First-principles data

compound & symmetry & system & method & remark & result & experiment \\
\hline
TiTaPd2Si2 & Amm2, orthorhombic & - & r2SCAN+rVV10 & - & formation enthalpy -0.37 eV atom⁻¹ & - \\
NbZrS2Te2 & Cm & - & HSE06+D3(BJ) & - & theoretical electronic band gap 0.00 eV & - \\
KLi4NBr2 & R-3m, rhombohedral & - & PET-OMat-S (machine-learned potential) & - & formation enthalpy -1.04 eV atom⁻¹ & - \\
V4W & R-3m, rhombohedral & 12 GPa & DFT (r2SCAN) & - & lattice parameter a 4.201 Å; lattice parameter c 12.85 Å; mass density 9.830 g/cm³; avg. NN distance rNN 2.543 Å; average distance from the W site to its 8 nearest neighbors 2.572 Å & - \\
Cs2CdSnCl6 & Fm-3m & - & WC & - & harmonic mean of the directional hole effective masses 0.584 m_0 & - \\
ScIn2YN4 & C2/m, monoclinic & - & mBJ & doubtful & harmonic mean of the directional hole effective masses 0.504 m_0 & - \\
NbRuRhPt & Pmmm, orthorhombic & in the MoRuRhPt lattice & DFT (r2SCAN) & - & intrinsic resistivity at 300 K 8.4 μΩ cm & - \\
HfMoSe3Te & P3m1, trigonal & - & rVV10 & - & elastic constant C44 7.94 GPa; Poisson's ratio (Hill) 0.294 & - \\
fluorite-type CoSi2 & Fm-3m & +2% biaxial strain in the (111) plane & SCAN+rVV10 & - & average volume per atom 12.7 Å3/atom & unstrained CoSi2 (Fm-3m): volume 12.87 Å³/atom (diffraction) \\
AsSeBr & P2_1/m, monoclinic & in the AsSeCl lattice & HSE06+D3(BJ) & without LO-TO splitting & highest phonon wavenumber at q = 0 (without LO–TO splitting) 282 cm-1 & - \\
BaNiZnF6 & P312, trigonal & - & PBEsol+DMFT & - & largest persistent d-electron local moment in the paramagnet 1.934 μ_B; largest instantaneous d-shell magnetic moment 1.951 μ_B & - \\
Cd3Mg3S2Se4 & P-3m1, trigonal & - & DFT (r2SCAN) & - & formation enthalpy -1.08 eV atom⁻¹ & - \\
Y2AgP2O & C2/m, monoclinic & - & r2SCAN+D3(BJ)-ATM & - & formation enthalpy -1.86 eV atom⁻¹ & - \\
SnZnS2 & P-3m1, trigonal & - & DFT (r2SCAN) & - & average volume per atom 20.4 Å3/atom & - \\
SO3 & P21/c & +2.25% biaxial strain in the (001) plane, other dimensions held & rVV10 & - & lowest zone-centre optic mode frequency (negative when imaginary) 41.69 cm-1 & - \\
BaMgAl3 & I-4m2, tetragonal & +1% axial strain in the [100] direction & DFT (r2SCAN) & without LO-TO splitting & highest phonon wavenumber at q = 0 (without LO–TO splitting) 310 cm-1 & - \\
Tl3VSeS3 & R3m & - & vdW-DF2 & - & formation enthalpy -0.81 eV atom⁻¹ & - \\
CdZn2SeS2 & Cc & - & HSE12 & - & maximum phonon frequency at Γ (simulation cell) 315.6 cm-1; formation energy referenced to the Cc phases of CdZn2Se3 and CdZn2S3 4.581 meV per atom & - \\
HgCd3SeTe3 & P3m1, trigonal & - & DFT (r2SCAN) & - & lowest zone-centre optic mode frequency (negative when imaginary) 19.38 cm-1; directionally averaged lattice thermal conductivity κL at 300 K 1.628 W/(m K); κL (⊥ c, 300 K) 1.719 W/(m K); κph ∥ c at 300 K 1.448 W/(m K); average lattice thermal conductivity of the isotopically pure crystal at 300 K 1.639 W/(m K) & - \\
Sr4SbAs & Cmcm & - & GAM & - & average volume per atom 37.6 Å3/atom & - \\
SrCaZnN2 & I4mm, tetragonal & - & hybrid DFT (HSE06) & - & theoretical electronic band gap 1.71 eV & - \\
TiCo2Al2 & I4/mmm & at 4 GPa & optB86b-vdW & - & magnetization M 0.49 μ_B/atom & - \\
LaYMn2Os2P4 & C222 & - & hybrid DFT (HSE06) & - & formation enthalpy -0.59 eV atom⁻¹ & - \\
Ca6AgAuIn4 & I4/mmm & - & DFT (r2SCAN) & - & D(E) averaged from about 0.4 eV below to about 0.4 eV above EF 0.493 states/eV per atom; maximum phonon frequency at Γ (simulation cell) 196.9 cm-1; formation energy referenced to the P4/mmm phases of Ca3AgIn2 and Ca3AuIn2 0.676 meV per atom & - \\